Calculated properties

Q: What does HSEsol give for Sn₁₆OTe₁₅ (Im3̄m)?
A: The formation energy is -0.25 eV/atom.

Task: estimate the r2SCAN meta-GGA result for Zr₆Ru₆OsAl(213̄0) (R3̄).
Answer: surface energy γ 2.56 J m⁻²

Q: What does r2SCAN meta-GGA give for Ti₄IrB₃C₂(0001) (P3̄m1)?
A: The surface energy γ is 1.30 J m⁻².

Q: What does r2SCAN meta-GGA give for NbSbO4 (Cc)?
A: The V/N is 13.7 A^3/atom.
In experiments on NbSbO4 (Pna21), the volume is 13.47 Å³/atom (diffraction).

Q: What does r2SCAN meta-GGA give for MnV2Te3 (P63/mcm)?
A: The V/N is 23.6 A^3/atom.

Q: What does r²SCAN+rVV10 give for Gd₂Os (I4/mmm)?
A: The bulk modulus K is 60 GPa.

Task: estimate the r2SCAN meta-GGA result for SrCaMgTeO₆ (Pc).
Answer: V/N 12.1 A^3/atom

Q: What does r2SCAN meta-GGA give for ScZr₂Ni₂(101̄1) (R3̄) (treated as non-magnetic)?
A: The surface energy γ is 1.72 J m⁻².